Calculations on trigonal Sr-Mg-Cu-Cd compound SrMgCu₂Cd₂ (No. 164) with DFT (PBEsol) yield a volume of 21.4 Å³ per atom.

Calculations on monoclinic Ta-Cr compound Ta₅Cr (No. 12) (uniaxially strained by -2% along [001]) with DFT (r2SCAN) yield a volume of 16.9 Å³ per atom.

Calculations on monoclinic Cu₂CdSiTe₃S (No. 8) with DFT (PBEsol) yield a volume of 24.9 Å³ per atom.

With DFT (r2SCAN), we obtain for orthorhombic zinc phosphide ZnP₂ (No. 33) a volume of 19.7 Å³ per atom. In experiments on ZnP2 (P41212), the volume is 19.99 Å³/atom (diffraction).

Calculations on TaVIr2O8 (Immm) (+0.5% biaxial strain in the (001) plane) with DFT (r2SCAN) yield a volume of 10.9 Å³ per atom.

Calculations on trigonal indium gallium aluminum nitride In₂GaAlN₄ (No. 156) with PET-OMAD-S (machine-learned potential) yield a volume of 13.2 Å³ per atom.

With HSE12, we obtain for trigonal Cu-Co compound Cu₂Co (No. 164) (remark: doubtful) a volume of 12.5 Å³ per atom.

Calculations on stannite-type Cu₂ZnSiTe₄ (uniaxially strained by -1.5% along [110]) with B3LYP yield a volume of 28.2 Å³ per atom.

With r2SCAN+D4, we obtain for cubic francium lutetium indium iodide Fr₂LuInI₆ (No. 225) a volume of 48.8 Å³ per atom.

With MACE-MPA-0 (machine-learned potential), we obtain for triclinic cesium bismuth oxide Cs₂Bi₂O₅ (No. 1) a volume of 24.3 Å³ per atom.

Calculations on monoclinic copper silver gallium bromide CuAgGa₂Br₈ (No. 5) with DFT (r2SCAN) yield a volume of 31.8 Å³ per atom.

With DFT (PBEsol), we obtain for monoclinic yttrium tin germanide Y₂SnGe (No. 6) a volume of 24.3 Å³ per atom.

Calculations on AuZn (P4/nmm) with DFT (PBEsol) yield a volume of 15.7 Å³ per atom. In the lab, AuZn (Pm-3m) shows a volume of 15.48 Å³/atom (diffraction).

With DFT-LDA, we obtain for MoSi2-type AlAu₂ a volume of 15.8 Å³ per atom.

Calculations on hexagonal gold boride Au₂B (No. 194) with r2SCAN+SOC yield a volume of 14.4 Å³ per atom.

With optPBE-vdW, we obtain for tetragonal tantalum oxide TaO (No. 129) (uniaxially strained by +2.4% along [001]) a volume of 11.9 Å³ per atom. Experiment gives unstrained TaO (Fm-3m) a volume of 10.81 Å³/atom (diffraction).